Calculated properties

Stillinger-Weber (force field) run on Cd2HgZnSe4 (Cm) (remark: without LO-TO splitting) finished: maximum zone-center phonon frequency (no LO-TO splitting) = 303 1/cm
DFT (PBE) run on orthorhombic TaNaO3 (No. 62), [001] axis strained uniaxially by +1% (remark: without LO-TO splitting) finished: maximum zone-center phonon frequency (no LO-TO splitting) = 913 1/cm
PBE+D3(BJ) run on trigonal Se (No. 154), [1-100] axis strained uniaxially by -3% (remark: without LO-TO splitting) finished: maximum zone-center phonon frequency (no LO-TO splitting) = 202 1/cm; vs measured: unstrained Se (trigonal, P3121): highest zone-centre phonon 237 cm⁻¹ (A1 Raman)
DFT (PBEsol) run on BiCuK2Cl6 (No. 225) (remark: without LO-TO splitting) finished: maximum zone-center phonon frequency (no LO-TO splitting) = 290 1/cm
PET-MAD-S 1.6 (machine-learned potential) run on wurtzite CdTe (P63mc) (remark: without LO-TO splitting) finished: maximum zone-center phonon frequency (no LO-TO splitting) = 142 1/cm; vs measured: CdTe (F-43m): highest zone-centre phonon 141 cm⁻¹ (Raman scattering)
DFT (PBE) run on MgNaBO3 (No. 15), [100] axis strained uniaxially by +1% (remark: without LO-TO splitting) finished: maximum zone-center phonon frequency (no LO-TO splitting) = 1214 1/cm
DFT-LDA run on ZrNi3 (Pm-3m) (remark: without LO-TO splitting) finished: maximum zone-center phonon frequency (no LO-TO splitting) = 261 1/cm
DFT (PBEsol) run on ordered YSc0.5In0.5N2 (No. 160), -3% (0001) biaxial strain (remark: without LO-TO splitting) finished: maximum zone-center phonon frequency (no LO-TO splitting) = 620 1/cm